DFT results

Compound, Space group, System, Method, Remark, Result, observed
GeSb2Te4, R-3m, "neutral Te vacancy (next to 3 Sb and 3 Te), 28-atom cell", GGA-PBEsol, -, density of states within about 0.4 eV of the Fermi energy 0.520 states/eV per atom, -
GeSiSn2, R3m, "antimony atom occupying a tin lattice site (next to 1 Ge and 3 Si), 25% Sb doping", SCAN, -, density of states within about 0.4 eV of the Fermi energy 0.261 states/eV per atom, -
Ca3TiCBi2, P-6m2, -, r²SCAN, -, density of states within about 0.4 eV of the Fermi energy 0.577 states/eV per atom, -
AgAl6Au, P4/mmm, -, GGA-PBE, -, density of states within about 0.4 eV of the Fermi energy 0.408 states/eV per atom; excess enthalpy over a mechanical mixture of Pm-3m Al3Ag and Pm-3m Al3Au 1.047 meV per atom, -
cubic Laves phase Cu2Mg, -, "neutral copper antisite on the magnesium site, 24-site supercell", GGA-PBEsol, -, density of states within about 0.4 eV of the Fermi energy 0.360 states/eV per atom, -
Cu3P4Zn3, P-43m, -, GGA-PBE, -, density of states within about 0.4 eV of the Fermi energy 0.412 states/eV per atom, -
HfN2Zr, P4/mmm, "neutral vacant hafnium site, +1% biaxial strain in the (001) plane, 32-atom supercell", r²SCAN+rVV10, -, density of states within about 0.4 eV of the Fermi energy 0.289 states/eV per atom, -
AlC3SiTi5, R3m, -, GGA-PBEsol, -, density of states within about 0.4 eV of the Fermi energy 0.330 states/eV per atom, -
NW, P6_3mc, "neutral vacant nitrogen site, 36-site supercell", r²SCAN, -, density of states within about 0.4 eV of the Fermi energy 0.624 states/eV per atom, -
Ta4C3Si, P63/mmc, "As substituting for Si, 25% As", DFT-LDA, -, density of states within about 0.4 eV of the Fermi energy 0.351 states/eV per atom, -
In2Ni, Fm-3m, -, r²SCAN, -, density of states within about 0.4 eV of the Fermi energy 0.450 states/eV per atom, -
lacunar spinel GaS8V4, F-43m, -, GGA-PBE, -, density of states within about 0.4 eV of the Fermi energy 0.401 states/eV per atom; DOS spin polarization near EF -28.69 %; largest local magnetic moment (spin contribution) 1.167 Bohr magnetons, "GaS8V4 (rhombohedral lacunar spinel, R3m): ordered moment = 0.22 μB (for V, 1.5 K, powder neutron diffraction)"
CaPd5, P6/mmm, -, GGA-PBEsol, -, density of states within about 0.4 eV of the Fermi energy 0.814 states/eV per atom, -
PdSeTe, P3m1, "sulfur atom occupying a selenium lattice site, 1/9 substitution", optB88-vdW, -, density of states within about 0.4 eV of the Fermi energy 0.461 states/eV per atom, -
Ge7SiSn2, Cm, "neutral vacant germanium site (site 7 of 7), 30-site supercell", r²SCAN, -, density of states within about 0.4 eV of the Fermi energy 0.223 states/eV per atom, -
Hf3P8Si3, Imm2, -, GGA-PBEsol, -, density of states within about 0.4 eV of the Fermi energy 0.333 states/eV per atom, -
Ag3O4Sb, P-43n, -, GGA-PBEsol, -, density of states within about 0.4 eV of the Fermi energy 0.398 states/eV per atom, -
Chevrel-phase InMo6Se8, -, "bromine atom occupying a selenium lattice site (3-fold site), 1/16 substitution", WC, -, density of states within about 0.4 eV of the Fermi energy 0.492 states/eV per atom, -
Co2Fe2Ni2PdPt, R3m, -, r²SCAN+rVV10, -, density of states within about 0.4 eV of the Fermi energy 1.067 states/eV per atom; DOS spin polarization near EF -71.41 %; largest local magnetic moment (spin contribution) 3.065 Bohr magnetons, -
rock salt CSi, Fm-3m, "aluminum atom occupying a silicon lattice site, 6.25% Al doping", r²SCAN, doubtful, density of states within about 0.4 eV of the Fermi energy 0.137 states/eV per atom, -
Hf2CN, P-3m1, "neutral C vacancy, 36-atom cell", GGA-PBE, -, density of states within about 0.4 eV of the Fermi energy 0.280 states/eV per atom, -
C2NbTa, P-6m2, "hafnium atom occupying a niobium lattice site, 1/8 substitution", GGA-PBEsol, doubtful, density of states within about 0.4 eV of the Fermi energy 0.369 states/eV per atom, -
Ge2SiC, Cm, "neutral Ge vacancy (next to 4 Ge), 32-atom cell", optB88-vdW, -, density of states within about 0.4 eV of the Fermi energy 0.089 states/eV per atom, -
Mo3NbS8, Pmm2, "bismuth atom occupying a molybdenum lattice site (site 1 of 3), 1/6 substitution", DFT-LDA, -, density of states within about 0.4 eV of the Fermi energy 0.381 states/eV per atom, -